{"formula": "KAsH2", "sg": "P21/m", "xc": "r²SCAN+rVV10", "net magnetic moment μ [Bohr magnetons per atom]": 0.00}
{"formula": "KZn4AsP2", "sg": "R-3m", "xc": "r2SCAN", "net magnetic moment μ [Bohr magnetons per atom]": 0.00}
{"formula": "LiCuSnSe3", "sg": "Cm", "xc": "r2SCAN", "average electron effective mass [m₀]": 0.16}
{"formula": "purple plague (gold dialuminide)", "sg": "Fm-3m, No. 225", "case": "wavelength: 633, thickness: 10", "xc": "PBEsol, from the optical spectrum", "intraband plasma energy ħω_p [eV]": 7.63}
{"formula": "BaHfSeS2", "sg": "Pnma, No. 62", "xc": "r2SCAN", "hole effective mass in the lightest direction [m₀]": 0.60, "hole effective mass in the heaviest direction [m₀]": 2.27, "hole DOS mass [m₀]": 2.66, "energy separation between the highest and second-highest valence bands at the VBM k-point [eV]": 0.12, "smallest energy separation to the next band among states near the valence band maximum [eV]": 0.00, "energy separation between the VBM and the opposite-spin valence band edge [eV]": 0.00}
{"formula": "KTa4O8F5", "sg": "C222_1, No. 20", "xc": "r2SCAN", "clamped-ion dielectric permittivity ε(∞)": 3.47, "lowest Γ-point optical vibrational wavenumber [cm⁻¹]": -20, "top of the phonon spectrum at Γ with the LO–TO correction applied [cm⁻¹]": 957}
{"formula": "CaY3Pd4", "sg": "Im-3m, No. 229", "xc": "r2SCAN", "solar absorptance of a flat surface [%]": 37, "localized surface plasmon resonance quality factor −ε_1/ε_2 at 633 nm": 0.99, "reflectance (633 nm) [%]": 66, "visible light transmission (VLT) at 10 nm film thickness [%]": 50, "variation of reflectance R with polarisation at 633 nm [points]": 0, "intermediate-to-maximum principal plasma frequency ratio": 1}
{"formula": "Mg4ScO4N", "sg": "I4/mmm, No. 139", "case": "start: HSE06", "xc": "G0W0@HSE06", "smallest direct quasiparticle gap from G0W0 on top of HSE06 [eV]": 2.99, "minimum direct gap minus fundamental gap (G0W0 on HSE06) [eV]": 0.00}
{"formula": "silver tetrachloroaurate", "sg": "I-4, No. 82", "xc": "r2SCAN", "average electron effective mass [m₀]": 2.67}
{"formula": "Mg2AgGe", "sg": "Fm-3m, No. 225", "xc": "r2SCAN", "ΔH_f [eV atom⁻¹]": -0.12}
{"formula": "Nb2S4IBr3", "sg": "Cm", "xc": "r²SCAN+rVV10", "ΔH_f [eV atom⁻¹]": -0.80}
{"formula": "C15 CaPd2", "sg": "Fd-3m, No. 227", "xc": "r2SCAN", "solar absorptance of a flat surface [%]": 40, "localized surface plasmon resonance quality factor −ε_1/ε_2 at 633 nm": 0.62, "reflectance (633 nm) [%]": 64, "visible light transmission (VLT) at 10 nm film thickness [%]": 32}
{"formula": "ZrTc2", "sg": "I41/amd", "xc": "r2SCAN", "ΔH_f [eV atom⁻¹]": -0.33}
{"formula": "Ti2ReC", "sg": "I4mm, No. 107", "xc": "r2SCAN", "cell volume per atom [Å³ per atom]": 13.3}
{"formula": "HfAu4", "sg": "C2/c, No. 15", "xc": "r2SCAN", "net magnetic moment μ [Bohr magnetons per atom]": 0.00}
{"formula": "HfGeTe4", "sg": "Cmc2_1, No. 36", "experimental value": "band gap 0.6 eV (UV-vis-NIR absorption)", "xc": "HSE06+D3", "theoretical bandgap energy [eV]": 0.59}
{"formula": "Zn2(NH2)Br3", "sg": "Pc, No. 7", "xc": "r²SCAN+rVV10", "density [g cm⁻³]": 4.13, "ΔE vs. competing phases [meV per atom]": -25, "cohesive energy E_c [eV atom⁻¹]": 2.95}
{"formula": "orthorhombic CaNbO3", "xc": "r2SCAN", "density [g cm⁻³]": 4.92, "ΔE vs. competing phases [meV per atom]": 62, "cohesive energy E_c [eV atom⁻¹]": 6.47, "total DOS at the Fermi energy [per eV per atom]": 0.33}
{"formula": "Na4Ag2Se3", "sg": "Imm2", "case": "temperature: 300", "xc": "PET-MAD, anharmonic (SCPH), on a structure that the potential relaxed and DFT didn't", "minimum static SCPH frequency in the supercell at 300 K with a machine-learning interatomic potential [cm⁻¹]": -9, "static frequency of the softest cell-doubling mode at 300 K (SCPH, machine-learned potential) [cm⁻¹]": -8, "static frequency of the lowest Γ-point optical phonon, if polar, at 300 K from SCPH with a machine-learned potential [cm⁻¹]": 23, "degree of anharmonicity σ at 300 K from SCPH with a machine-learning potential": 0.35}
{"formula": "SrLaSb", "sg": "I4/mmm, No. 139", "xc": "r²SCAN+rVV10", "cell volume per atom [Å³ per atom]": 34.3}
{"formula": "tricalcium tungstate", "sg": "R3, No. 146", "experimental value": "Ca3WO6 (P21/c): band gap 3.6 eV (powder, diffuse reflectance)", "xc": "G0W0 with spin-orbit coupling", "theoretical bandgap energy [eV]": 5.57}
{"formula": "Cu2O2S", "sg": "I-4", "xc": "HSE06", "theoretical bandgap energy [eV]": 2.39}
{"formula": "ScOI", "sg": "Pmmn", "xc": "r²SCAN+D4", "cell volume per atom [Å³ per atom]": 23.2}
{"formula": "BeCH4I2", "sg": "Ama2", "xc": "r²SCAN+D3", "density [g cm⁻³]": 3.03, "ΔE vs. competing phases [meV per atom]": 10}
{"formula": "NaIn", "sg": "Fd-3m, No. 227", "experimental value": "volume 24.63 Å³/atom (diffraction)", "xc": "r²SCAN, at 300 K with vibrations", "r2SCAN volume at 300 K including vibrational effects [Å³ per atom]": 25.33}
{"formula": "CdGa2SiAs4", "sg": "I-42m", "xc": "HSE06", "theoretical bandgap energy [eV]": 1.14}
{"formula": "Na2Tl", "sg": "Immm, No. 71", "xc": "r2SCAN", "density [g cm⁻³]": 4.87, "cohesive energy E_c [eV atom⁻¹]": 1.53, "total DOS at the Fermi energy [per eV per atom]": 0.421}
{"formula": "LaBiO2Se", "sg": "I4mm, No. 107", "xc": "HSE06", "theoretical bandgap energy [eV]": 2.20}
{"formula": "In2NbS2", "sg": "R3m, No. 160", "case": "wavelength: 633, thickness: 10", "xc": "r2SCAN", "a*": 14, "CIE b*": 2, "chroma C*": 14, "solar absorptance of a flat surface [%]": 38, "visible light transmission (VLT) at 10 nm film thickness [%]": 48, "bandwidth of hyperbolic dispersion [eV]": 0.75}
{"formula": "copper monochloride", "sg": "P-3m1, No. 164", "experimental value": "CuCl (P63mc): volume 21.25 Å³/atom (diffraction)", "xc": "r2SCAN", "cell volume per atom [Å³ per atom]": 19.7}
{"formula": "CsYBr3", "sg": "P6_3/mmc, No. 194", "xc": "r²SCAN+rVV10", "density [g cm⁻³]": 4.43, "ΔE vs. competing phases [meV per atom]": 60, "cohesive energy E_c [eV atom⁻¹]": 3.88, "total DOS at the Fermi energy [per eV per atom]": 0.32}
{"formula": "ScNiC2", "sg": "P4/nmm, No. 129", "xc": "PBEsol, at 300 K with vibrations", "finite-temperature volume V at 300 K (DFT-PBEsol, vibrations included) [Å³ per atom]": 10.09}